First-principles data

In4AlP2As3 (space group R3m), (11-20) surface, 4.2 Å film by PBE+D3(BJ) → calculated band gap 1.87 eV
(110) thortveitite-type In2Ge2O7 surface (space group C2/m, monoclinic), film thickness 15.9 Å by HSE06@PBE → calculated band gap 3.13 eV [experiment: bulk In2Ge2O7 (C2/m): band gap = 4.43 eV]
Ru2Co2Pt3Ge2Si2 (space group P3m1, trigonal) by MS2 → calculated band gap 0.00 eV
AlIn2N3 (space group Cmc21, orthorhombic) by LAK → calculated band gap 1.59 eV
(11-20) LuF3 surface (space group P-3m1, trigonal), film thickness 5.8 Å by DFT (PBE) (remark: doubtful) → calculated band gap 5.95 eV
(10-11) As3P surface (space group R-3m, rhombohedral), film thickness 21.7 Å by SCAN → calculated band gap 0.00 eV
Sb2SeTe2 (space group R3m, rhombohedral), sheet, 3 ML by HSEsol → calculated band gap 0.23 eV [experiment: bulk Sb2SeTe2 (alloy, R-3m): band gap = 0.38 eV (4.2 K, infrared transmission)]
InSb, (110) film, ~9 Å thick by PBE+D3 → calculated band gap 0.72 eV